First-principles data

According to PBEsol+D3(BJ), CdF2I2Rb2 [I4/mmm] ((001) in-plane biaxial strain of -1%) has a ΔE vs. the undeformed cell of 1.561 meV atom⁻¹ and an avg. in-plane stress (+ = tension) of -0.817 GPa.
According to DFT-PBEsol, TiMoAgAl [Pmmm] has a wavenumber of the lowest-lying optical phonon at the Brillouin zone centre (negative if imaginary) of 124.3 1/cm, a dimensionless electron–phonon coupling λ_el-ph of 0.241 and a mean free path l_e of conduction electrons at 300 K of 9.169 nm.
At the PET-OMat-S+D3(BJ) (machine-learned potential) level, Cd5S2SeTe2 [I-4m2] shows a compression modulus of 49 GPa.
According to vdW-DF, IrTiZn2 [F-43m] has an enthalpy of formation of -0.49 eV per atom.
At the DFT-PBEsol level, AlSiTi [P-62m] (same cell size and shape as ScAlSi) shows an intrinsic resistivity at 300 K of 113.7 μΩ·cm.
At the PET-OMAD-S (machine-learned potential) level, CuSnY2 [P4/mmm] shows a volume of 23.1 Å3/atom.
At the DFT-PBEsol level, Hf3Al4B2 [R32] shows a volume of 14.9 Å3/atom.
According to PET-OMat-S (machine-learned potential), AlRh [P213] has a volume of 14.0 Å3/atom.
According to DFT-HSE06, ordered InP0.25As0.75 [Pmm2] has a computed E_g (direct) of 0.619 eV.
According to DFT-HSE06, AsBiO6Sr [P312] ((0001) in-plane biaxial strain of +2.4%) has a lattice strain Δd/d_0 of the (0001) planes of -2.023 %.
According to HISS, AgHS [Aem2] has a computed E_g (direct) of 3.848 eV.
At the DFT-PBEsol level, Ge4Ir3Pt [P4/mmm] shows a wavenumber of the lowest-lying optical phonon at the Brillouin zone centre (negative if imaginary) of 23.15 1/cm.
According to DFT-r2SCAN, HfO9Pb3Zr2 [P3m1] has an enthalpy of formation of -2.73 eV per atom.
According to DD-r²SCANH, BeS2Zn [P-4m2] (under uniaxial strain of +3% in the [001] direction, other dimensions fixed) has a computed E_g (direct) of 4.806 eV.
As measured, unstrained CuAlO2 (R-3m) has an electronic permittivity of 3.6 (single crystal, along c, refractive index from interference fringes). According to DFT-PBEsol, delafossite CuAlO2 [R-3m] (-0.8% uniaxial strain along [11-20]) has a wavenumber of the lowest-lying optical phonon at the Brillouin zone centre (negative if imaginary) of 153.7 1/cm, an orientationally averaged electronic relative permittivity ε_r,∞ of 5.761 and an isotropically averaged refractive index n(λ → ∞) of 2.400.
According to r²SCAN+D4, O4SSb4Se [Pm] has an enthalpy of formation of -0.94 eV per atom.